Computed values

Al₃GaP₃As [Pmm2, No. 25] by r2SCAN+D4 → calculated electronic band gap 1.72 eV
Pt₂YLa [Amm2, No. 38] by r2SCAN+SOC → average volume per atom 23.6 Å^3/atom
ZrGe [Fm3̄m, No. 225] by r²SCAN → mean density of states in a window of roughly ±0.2 eV centred on EF 0.220 states/eV per atom, mean magnitude of the group velocity on the Fermi surface 5.062 10⁵ m/s, directionally averaged bare plasma frequency 2.669 eV, orientation-averaged ρλ product 38.27 10⁻¹⁶ Ω m²
SnSi7 [P-4m2], -0.5% biaxial strain in the (001) plane by HSE12s → calculated min. direct gap 0.859 eV
NiAg₂W [Pmmm, No. 47] by SOGGA → mean density of states in a window of roughly ±0.2 eV centred on EF 0.829 states/eV per atom, mean magnitude of the group velocity on the Fermi surface 3.108 10⁵ m/s
Pb₅Se₄Te [R3̄m, No. 166] by r²SCAN → frequency of the lowest Γ-point optical mode (negative values denote imaginary frequencies) 21.38 cm⁻¹
MoLi₃S₃F₃ [R3, No. 146] by LDA → calculated min. direct gap 0.936 eV
Au₂YGe₂ [I4/mmm, No. 139], external pressure of 3 GPa by PET-OMat-S (machine-learned potential) → average volume per atom 19.7 Å^3/atom
CuLi₄NBrCl [Imm2, No. 44] by HSE06 → formation energy from the elements -1.06 eV atom⁻¹
Cs₂H₂FCl₃ [Fmm2, No. 42], +1.2% strain applied along the [100] axis by M06-SX → calculated electronic band gap 6.10 eV
Zn₂Hg₂Se₃Te [C2, No. 5] by HSE06 → calculated min. direct gap 0.892 eV, hole effective mass (harmonic mean over directions) 0.168 m_0
CoI₃ [R3̄, No. 148], external pressure of 4.5 GPa by r2SCAN+rVV10 → cell length a 6.440 Å, lattice parameter c 17.99 Å, ρ 6.780 g/cm^3, average nearest-neighbor distance ⟨dNN⟩ 2.551 Å, shortest I nearest-neighbour distance 2.551 Å, longest I–neighbour distance in the first coordination sphere 2.557 Å
Li₂H₆PtO₆ [P3̄, No. 147] by rVV10 → frequency of the lowest Γ-point optical mode (negative values denote imaginary frequencies) 165.2 cm⁻¹
LiKS [P4/nmm, No. 129] by PET-OMAD-S (machine-learned potential) → formation energy from the elements -1.26 eV atom⁻¹
Cd₂CsBO₃BrCl [R3, No. 146] by Hartree-Fock → average volume per atom 29.9 Å^3/atom
Al₃Pt₅ [Cmmm, No. 65] by HSE06 → formation energy from the elements -1.09 eV atom⁻¹; vs measured: Al3Pt5 (Pbam): formation enthalpy = -704 kJ/mol (quoted from the de Boer and Pretorius compilations)
Zn₃HgSeTe₃ [P3m1, No. 156] by PET-OMat-S (machine-learned potential) → bulk modulus K 41 GPa
HfLaP₂ [R3̄m, No. 166] by MS2 → formation energy from the elements -1.46 eV atom⁻¹
antiperovskite InSc₃N, -3% strain applied along the [111] axis by PBEsol (remark: without LO-TO splitting) → ω_max(Γ) 507 cm⁻¹
Cu₃Ir [Pm3̄m, No. 221] by HSE06 → frequency of the lowest Γ-point optical mode (negative values denote imaginary frequencies) 151.3 cm⁻¹
Cd₃MgS₃Se [P3m1, No. 156] by HSE03 → calculated electronic band gap 1.82 eV
K₂H₂IBr₃ [P3m1, No. 156] by PBEsol → me* 0.43 m_0
Sn₅GeSi₃C₃ [Cm, No. 8], -1% isotropic strain within the (010) plane by r²SCAN → longest Si–neighbour distance in the first coordination sphere 2.591 Å, strain perpendicular to the (010) plane 0.554 %
TaCuAl [I4mm] by r²SCAN → mean density of states in a window of roughly ±0.2 eV centred on EF 0.390 states/eV per atom, mean magnitude of the group velocity on the Fermi surface 5.444 10⁵ m/s, directionally averaged bare plasma frequency 4.891 eV, ħω_p,ab 5.657 eV, ωp ∥ c 2.786 eV, orientation-averaged ρλ product 12.71 10⁻¹⁶ Ω m²